DFT results

Q: What does PET-OMat-S (machine-learned potential) give for Pt5Sn in Cmmm?
A: The ΔEf is -0.23 eV atom⁻¹.

Q: What does PBEsol give for CdCoNiIn in F-43m (remark: not the ground state)?
A: The ΔEf is 0.08 eV atom⁻¹.

Q: What does HSE06 give for Ag1 Cd1 P2 Sc1 in P3m1, #156?
A: The ΔEf is -0.62 eV atom⁻¹.

Task: estimate the PBEsol result for Ag8InSbBi2 in P-4m2 (1 + 1 superlattice).
Answer: ΔEf 0.04 eV atom⁻¹

Task: estimate the vdW-DF3-opt1 result for S2 Se1 Te1 Zr2 in Pm, #6 (superlattice with a 1 + 1 repeat).
Answer: ΔEf -1.42 eV atom⁻¹

Task: estimate the MACE-MPA-0 (machine-learned potential) result for C1 Nb2 in P-3m1, #164.
Answer: ΔEf -0.53 eV atom⁻¹
Measurements on C1 Nb2 (β) find a formation enthalpy of -195 kJ/mol (298.15 K).

Task: estimate the PBEsol result for Mo1 Ni3 in P4/mmm, #123.
Answer: ΔEf 0.00 eV atom⁻¹

Q: What does r²SCAN give for Co1 Ni1 Sc2 Zn2 in Pmma, #51 (superlattice with a 1 + 1 repeat)?
A: The ΔEf is -0.34 eV atom⁻¹.

Task: estimate the r²SCAN result for C2 W1 in R-3m, #166.
Answer: ΔEf 1.07 eV atom⁻¹

Task: estimate the AM05 result for Au1 Pb1 Y2 in P21/m, #11 (remark: doubtful: it includes the strain energy of another functional's geometry).
Answer: ΔEf -0.68 eV atom⁻¹

Q: What does r²SCAN give for As1 Cs1 Na1 P1 Zn2 in P4mm, #99 (superlattice with a 1 + 1 repeat)?
A: The ΔEf is -0.51 eV atom⁻¹.

Task: estimate the BEEF-vdW result for K1 Nb1 O3 in Pm-3m, #221 (remark: doubtful: it includes the strain energy of another functional's geometry).
Answer: ΔEf -2.56 eV atom⁻¹
When K1 Nb1 O3 (orthorhombic perovskite, Amm2) is measured, the formation enthalpy is -1336 kJ/mol (powder, 298 K, oxide melt solution calorimetry with thermochemical cycle).

Q: What does MACE-MPA-0 (machine-learned potential) give for Cr1 Li1 Na1 Se4 Ti1 in P2/m, #10 (superlattice with a 1 + 1 repeat)?
A: The ΔEf is -0.99 eV atom⁻¹.

Q: What does r²SCAN give for Ga1 Ni2 Si1 Sr1 in P4/nmm, #129?
A: The ΔEf is -0.47 eV atom⁻¹.

Q: What does r2SCAN-L give for C1 Si1 Zr3 in Cmcm, #63 (remark: doubtful: it includes the strain energy of another functional's geometry)?
A: The ΔEf is -0.85 eV atom⁻¹.

Task: estimate the PBEsol result for Hf3 Nb3 Sn2 in R32, #155 (superlattice with a 1 + 1 repeat).
Answer: ΔEf -0.22 eV atom⁻¹